compound	space group	system	functional	remark	result	experiment
NaTl3	I4/mmm	-	r2SCAN	-	D_calc 9.39 g/cm³; decomposition energy (negative if stable) 2 meV per atom; E_coh 1.93 eV atom⁻¹; density of states at the Fermi energy 0.50 per eV per atom	-
monoclinic Sr2Ag	C2/m	-	r2SCAN	-	volume per atom 39.9 Å³/atom	-
rhombohedral Tm4BS3	R-3m	-	r2SCAN	4f moments left out; the magnetic order is undecided	largest local moment 0.33 Bohr magnetons; saturation magnetic polarisation J_s 0.00 T; magnitude of the spin polarization at the Fermi level 0.00 %; ferromagnetic stabilization energy relative to the lowest competing magnetic order 0.0 meV per magnetic atom	-
tetragonal CuGa2AsTe2	I-4m2	(001) surface	r2SCAN+rVV10	-	VBM depth below vacuum 4.68 eV	-
double perovskite Ba2ZnUO6	-	-	r2SCAN+U	-	calculated energy gap 2.23 eV	-
trigonal K2AgRhI6	P-3m1	-	HSE06	-	calculated min. direct gap 1.76 eV; calculated E_g (with SOC) 1.57 eV	-
tetragonal CuAl3P2Se2	P-4m2	-	HSE06	-	electron complexity factor (HSE06) 3.3; HSE06 conduction-band effective mass in the light-mass direction 0.30 m_e; m_e* (HSE06, heaviest direction) 20.1 m_e; HSE06 minimum direct CB1–CB2 splitting near the CBM 0.00 eV; assured electron complexity factor (HSE06) 3.2; assured HSE06 electron DOS effective mass 0.96 m_e	-
monoclinic FeAsO4	P2_1/c	-	Meep, on r2SCAN with the gap of HSE06	-	wire grid polariser extinction ratio (ER) at 365 nm 0.0 dB; wire-grid pass-axis transmission (365 nm) 96 %	-
Sc5AsTe5	C2/m	-	r2SCAN+rVV10	-	net spin moment 0.00 μ_B/atom	-
tetragonal Ti5Te4	I4/m	gap: HSE06, wavelength: 193, period: 100, width: 30, height: 150	Meep, on PBEsol	-	polarization extinction ratio (PER) of the wire grid at 193 nm 23.6 dB; WGP transmission T (λ = 193 nm) 30 %	-
trigonal Na2SO3	P-3	-	HSE06	-	volume per atom 13.3 Å³/atom	volume 13.10 Å³/atom (diffraction)
CaBe2N2	I4/mcm	-	r2SCAN	-	high-frequency dielectric constant ε_∞ (r2SCAN) 4.77	-